DFT results

## Ba6ZrO8 (#225), [110], [001] shear strain component = +4.5%
DFT-HSE06 results
calculated bandgap: 4.00 eV

## 3R-CuScO2
CAM-B3LYP results
calculated bandgap: 6.91 eV
lab value: optical gap = 3.88 eV (3-layer polytype, powder, UV-vis absorption spectra)

## CuPtNi2Al2 (Amm2)
DFT-HSE06 results
calculated bandgap: 0.00 eV

## Co3PtNi2 (#141), (001) biaxial strain, ε = +2.4%
DFT-r2SCAN results
calculated bandgap: 0.00 eV